DFT results

We ran GGA-PBEsol on L12 AuAg3 and found that its cell volume per atom is 16.7 Å3/atom.

We ran GGA-PBEsol on Al in Fm-3m and found that its cell volume per atom is 16.2 Å3/atom. As measured, it has a volume of 16.41 Å³/atom (diffraction).

We ran GGA-PBEsol on Hf3SnO8 in P-1 and found that its cell volume per atom is 13.8 Å3/atom.

We ran PET-OMat-S (machine-learned potential) on CuPt-ordered InGaSb2 (under 1 GPa pressure) and found that its cell volume per atom is 32.5 Å3/atom.